Calculated properties

formula	symmetry	functional	remark	result	experiment
tetragonal Th3Pt4Sb4	I-42m, #121	r²SCAN	-	ρ_calc 10.70 g/cc; energy above the convex hull of competing phases 187 meV atom⁻¹; E_coh 5.63 eV atom⁻¹	-
rhombohedral TlMnCl4	R-3, #148	r2SCAN+U+rVV10	with spin-orbit coupling	energy above the convex hull of competing phases 90 meV atom⁻¹	-
rhombohedral LiFePdF6	R3, #146	r²SCAN	the magnetic order is undecided	magnetic moment per atom 0.33 μB/atom	-
Y2MnRuO6	P21/c	r²SCAN	-	magnetic moment per atom 0.30 μB/atom	-
orthorhombic Li4Cu2NiO5	Pmmm, #47	r²SCAN	-	maximum local moment m_max 0.57 μB; spontaneous magnetization 0.00 T; energy of the lowest non-ferromagnetic order relative to the ferromagnetic state -137 meV per magnetic atom	-
monoclinic RbAgBr3Cl	C2, #5	r2SCAN+rVV10	-	heat of formation -0.90 eV atom⁻¹	-
tetragonal KCdSb	P4/nmm, #129	GGA-PBE	-	ρ_calc 4.58 g/cc; energy above the convex hull of competing phases -101 meV atom⁻¹; E_coh 1.85 eV atom⁻¹; density of states at the Fermi level 0.10 per eV per atom	-
tetragonal YPb	I4_1/amd, #141	r²SCAN	-	magnetic moment per atom 0.00 μB/atom	-
Tl2Cu3O4	I4/mmm	r²SCAN	-	ρ_calc 7.18 g/cc; energy above the convex hull of competing phases 60 meV atom⁻¹; E_coh 3.68 eV atom⁻¹; density of states at the Fermi level 0.24 per eV per atom	-
cubic IrPb2	Fd-3m, #227	r²SCAN	-	ρ_calc 12.09 g/cc; energy above the convex hull of competing phases 252 meV atom⁻¹; E_coh 4.00 eV atom⁻¹; density of states at the Fermi level 0.32 per eV per atom	-
triclinic NbVBr2Cl2	P-1, #2	r2SCAN+U+rVV10	-	ρ_calc 4.38 g/cc; energy above the convex hull of competing phases 119 meV atom⁻¹	-
tetragonal lithium metaniobate (LiNbO3)	P4_2/mnm, #136	r²SCAN	-	heat of formation -2.41 eV atom⁻¹	LiNbO3 (rhombohedral, R3c): formation enthalpy -2.782 eV/atom (powder, 298 K, oxide melt solution calorimetry with thermochemical cycle)